Simulation summary

crystal & space group & system & functional & remark & result & lab value \\
\hline
CaScZnGa & No. 216 & - & SCAN+rVV10 & - & DOS near E$_{F}$ (about ±0.2 eV) 0.479 states/eV per atom; average v$_{F}$ 4.898 10⁵ m/s & - \\
SrCoO$_{6}$I & No. 149 & lattice parameters set to SrRhO$_{6}$I values & SevenNet-l3i5 (machine-learned potential) & without LO-TO splitting & highest optical phonon frequency at Γ 609 cm^-1 & - \\
SnS & No. 186 & - & vdW-DF3-opt2 & - & V/N 26.6 A^3/atom & SnS (Pnma): volume 24.19 Å³/atom (diffraction) \\
layered hexagonal MgMoN$_{2}$ & - & +1% uniaxial deformation along [0001] & DFT (PBEsol) & - & energy relative to the unstrained structure 1.436 meV per atom; uniaxial normal stress (compression negative) 5.036 GPa & - \\
Au$_{2}$Sn & No. 129 & - & hybrid DFT (HSE06) & - & DOS near E$_{F}$ (about ±0.2 eV) 0.291 states/eV per atom & - \\
Ga$_{2}$AlBSb$_{4}$ & No. 156 & ε$_{biax}$ = -2% in the (0001) plane & MACE-MPA-0 (machine-learned potential) & - & lowest optical phonon frequency at Γ (imaginary shown as negative) 38.04 cm^-1 & - \\
Mg3Hg2Te5 & R3m & at 2 GPa & DFT (r2SCAN) & - & lowest optical phonon frequency at Γ (imaginary shown as negative) 15.14 cm^-1 & - \\
LiNbO3-type ZnGeO$_{3}$ & - & -1% uniaxial deformation along [11$\bar{2}$0] & rigid-ion Morse (force field) & - & V/N 9.4 A^3/atom & - \\
Ca$_{2}$Rh$_{3}$Ni & No. 166 & -1% uniaxial deformation along [1$\bar{1}$00] & WC & - & DOS near E$_{F}$ (about ±0.2 eV) 0.914 states/eV per atom & - \\
Mg$_{3}$ZnO$_{4}$ & No. 65 & ε$_{biax}$ = -2% in the (001) plane & DFT-LDA & - & theoretical E$_{g}$ 3.80 eV & - \\
Na$_{2}$CdI$_{4}$ & No. 121 & - & PET-OMat-S (machine-learned potential) & - & polycrystalline shear modulus in the Voigt-Reuss-Hill approximation 1.30 GPa; E$_{Hill}$ 3.54 GPa; elastic stiffness coefficient c$_{11}$ 5.64 GPa; elastic stiffness coefficient c$_{12}$ 3.70 GPa; elastic stiffness coefficient c$_{13}$ 3.93 GPa; elastic stiffness coefficient c$_{33}$ 5.08 GPa & - \\
CdGa$_{2}$HfO$_{6}$ & No. 164 & - & r²SCAN+D3(BJ) & - & electron effective mass 0.32 m₀ & - \\